At the PBE level, AuHgSn8 in C222 (-0.8% uniaxial strain along [100]) shows a mean atomic volume of 27.2 Å³ per atom.

At the PBE+D3(BJ) level, WMoS2Se2 in #156 (+1% strain applied along the [11-20] axis) shows a mean atomic volume of 18.6 Å³ per atom.

At the MACE-MPA-0 (machine-learned potential) level, CuPt-ordered Ga2PAs (+1.5% strain applied along the [0001] axis) shows a mean atomic volume of 22.4 Å³ per atom.

According to PET-OMat-S (machine-learned potential), Zr2Mo5CrN8 in #10 (+3.6% (001) biaxial strain) has a mean atomic volume of 10.9 Å³ per atom.

According to PBE, CdZn2S3 in #156 (-3% strain applied along the [11-20] axis) has a mean atomic volume of 21.7 Å³ per atom.

According to rev-vdW-DF2, Pb5C3Ge2 in P3m1 (at 3 GPa) has a mean atomic volume of 22.2 Å³ per atom.

According to r²SCAN, WS in #187 has a mean atomic volume of 14.4 Å³ per atom.

At the PBE+rVV10L level, NbSi2 in #225 shows a mean atomic volume of 18.4 Å³ per atom. Measurements on NbSi2 (P6222) find a volume of 14.60 Å³/atom (diffraction).

According to PBEsol, RbSbF6 in #148 has a mean atomic volume of 16.5 Å³ per atom.

According to PET-MAD-S 1.6+D3(BJ) (machine-learned potential), Al2Ga4P3As3 in #1 (-3% strain applied along the [010] axis) has a mean atomic volume of 20.9 Å³ per atom.

According to PET-OMat-S (machine-learned potential), Zr3Ag3Zn2 in #25 has a mean atomic volume of 19.1 Å³ per atom.

At the PET-OMAD-S+D3(BJ) (machine-learned potential) level, HfTi3O8 in #47 (+1.6% strain applied along the [010] axis) shows a mean atomic volume of 10.8 Å³ per atom.

According to MACE-MPA-0 (machine-learned potential), MgHg3Te4 in #6 has a mean atomic volume of 36.5 Å³ per atom.

At the SevenNet-0 (machine-learned potential) level, LaLuCO in R3m (-3% uniaxial strain along [0001]) shows a mean atomic volume of 16.4 Å³ per atom.

According to PBEsol, wolframite-type GaTaO4 has a mean atomic volume of 10.6 Å³ per atom.

According to PET-MAD-S 1.6 (machine-learned potential), Hf4ZrCN4 in #160 has a mean atomic volume of 11.9 Å³ per atom.

At the PET-OMAD-S (machine-learned potential) level, InBPAs in P3m1 (+0.8% biaxial strain in the (10-10) plane) shows a mean atomic volume of 19.3 Å³ per atom.

At the PBE level, Cs2Sn2Br3I3 in #47 shows a mean atomic volume of 45.8 Å³ per atom.

According to PBEsol, MoAl4 in Immm (remark: doubtful) has a mean atomic volume of 17.6 Å³ per atom.

At the SevenNet-0 (machine-learned potential) level, YGa3 in #194 shows a mean atomic volume of 19.7 Å³ per atom.

According to r2SCAN+D3(BJ), anatase-type IrO2 has a mean atomic volume of 12.0 Å³ per atom. In experiments on IrO2 (P42/mnm), the volume is 10.68 Å³/atom (diffraction).

At the GFN1-xTB (tight binding) level, SnGe2 in #187 (-1% (0001) biaxial strain) shows a mean atomic volume of 26.7 Å³ per atom.

At the MACE-MPA-0 (machine-learned potential) level, YInO3 in #155 shows a mean atomic volume of 14.2 Å³ per atom. Experiment gives YInO3 (P63cm) a volume of 13.86 Å³/atom (diffraction).

At the SevenNet-0 (machine-learned potential) level, α′-Ag3In in #221 shows a mean atomic volume of 19.0 Å³ per atom. In experiments on Ag3In (Pm-3m), the volume is 17.79 Å³/atom (diffraction).